DFT results

ordered FeS0.5Se0.5, sheet, uniaxial strain of +3% parallel to the shortest primitive vector / GGA-PBEsol (remark: doubtful) / shortest distance from Fe to its first shell of neighbours 2.126 Å
CO4Ti (Cmmm, #65) / SevenNet-0 (machine-learned potential) / formation energy -1.00 eV per atom
ilmenite FeO3Ti (R-3, #148), (0001) biaxial strain, ε = +2% / GGA-PBE / lattice constant a 5.192 Å / lattice constant c 13.82 Å / density 4.685 g/cm³ / mean distance to the nearest neighbour 1.956 Å / shortest distance from Ti to its first shell of neighbours 1.925 Å / longest distance from Ti to its first shell of neighbours 2.110 Å; vs expt.: unstrained FeO3Ti (ilmenite, R-3): a = 5.093, c = 14.055 Å (298 K, X-ray diffraction), density = 4.7 g/cm³
CdPbSSe (R3m) / GGA-PBEsol / hole mass (harmonic mean over directions) 0.468 m_e
β-copper pyrophosphate, pressurized to 6 GPa / GGA-PBE (remark: doubtful) / volume 10.8 Å³ per atom; vs expt.: Cu2P2O7 (C2/m) at ambient pressure: volume = 10.91 Å³/atom (diffraction)
CuAu-ordered GaAs0.5P0.5 (P-4m2, #115), (001) biaxial strain, ε = -1.5% / GW (G0W0@LDA) / calculated smallest direct gap 1.696 eV; vs expt.: GaAs0.5P0.5 (alloy, F-43m): smallest direct gap = 2.04 eV (polycrystal, 1e+17 carriers per cm³, 300 K, electroreflectance)
GeOSb2Si (Cc, #9) / r²SCAN (remark: doubtful: it includes the strain energy of another functional's geometry) / formation energy -0.40 eV per atom
BrLa5Pb3 (P63/mcm, #193) / PET-OMat-S (machine-learned potential) / formation energy -0.88 eV per atom
Ni2Pt (I4/mmm, #139) / GGA-PBE / magnetic moment 0.50 μB per atom
O6Rb2SSeZn (R-3m, #166) / r²SCAN / calculated smallest direct gap 4.595 eV
α-silicon nitride, under uniaxial strain of -1% in the [0001] direction / GGA-PBEsol / calculated smallest direct gap 4.471 eV; vs expt.: unstrained Si3N4 (P31c): optical gap = 5.6 eV (powder, diffuse reflectance edge)
Al2LaO6Y (R32, #155), +3.6% strain along [11-20], no Poisson relaxation / r²SCAN (remark: doubtful: the cells may differ in a second way, such as a distortion that only some of them made, so their differences needn't come from the stated change) / shortest distance from Y to its first shell of neighbours 2.319 Å / longest distance from Y to its first shell of neighbours 2.344 Å
MoSSe, sheet / GGA-PBE / lattice constant a 3.251 Å / mean distance to the nearest neighbour 2.459 Å / height between the outermost atoms 3.234 Å
Y2Sc2AlInN6 (P2/m), -4.5% biaxial strain in the (001) plane / r²SCAN / calculated smallest direct gap 1.060 eV
ordered ZnS0.8Se0.2 (R3m, #160) / MACE-MPA-0 (machine-learned potential) / volume 20.9 Å³ per atom
YSc2GaN4 (I4/mmm) / HSE / calculated band gap 1.54 eV
B3GaSb4 (Amm2, #38) / GGA-PBEsol / shear modulus (Hill average) 57.67 GPa / Young's modulus (Hill average) 141.2 GPa / Poisson's ratio (Hill average) 0.224 / Vickers hardness (empirical estimate) 8.709 GPa / longitudinal speed of sound in a polycrystal 5.201 km/s / transverse speed of sound in a polycrystal 3.101 km/s
tantalum ditelluride, sheet, biaxial strain ε∥ = +1.5% / DFT-LDA / mean distance to the nearest neighbour 2.769 Å / height between the outermost atoms 3.588 Å / shortest distance from Ta to its first shell of neighbours 2.769 Å / longest distance from Ta to its first shell of neighbours 2.769 Å
ordered WS1.25Se0.75 (Pm, #6), Pm site ordering, fraction of unlike pairs = 45% / PET-OMat-S (machine-learned potential) (remark: doubtful: it includes the strain energy of another functional's geometry) / energy relative to the Pm order with 35% unlike pairs -6.020 meV/atom
ordered CsCd0.5Hg0.5F3 (Fm-3m, #225) / PBE+SOC / formation energy -2.44 eV per atom
ordered Na0.5Li0.5Ta0.5Nb0.5O3 (R3, #146) / HSE06@PBE / calculated band gap 5.10 eV
CoGeRuSi (Pmn21, #31) / GGA-PBE / magnetic moment 0.18 μB per atom
ordered Sn0.25Ge0.25Si0.5O2 (Imm2, #44), (001) biaxial strain, ε = +1% / GGA-PBEsol / volume 9.5 Å³ per atom
aluminum arsenide (P63mc, #186), at the lattice parameters of AlP / r²SCAN+D3(BJ) (remark: without LO-TO splitting) / highest zone-center phonon 420 cm⁻¹; vs expt.: unstrained AlAs (zinc blende, F-43m): highest zone-centre phonon = 363 cm⁻¹ (Raman)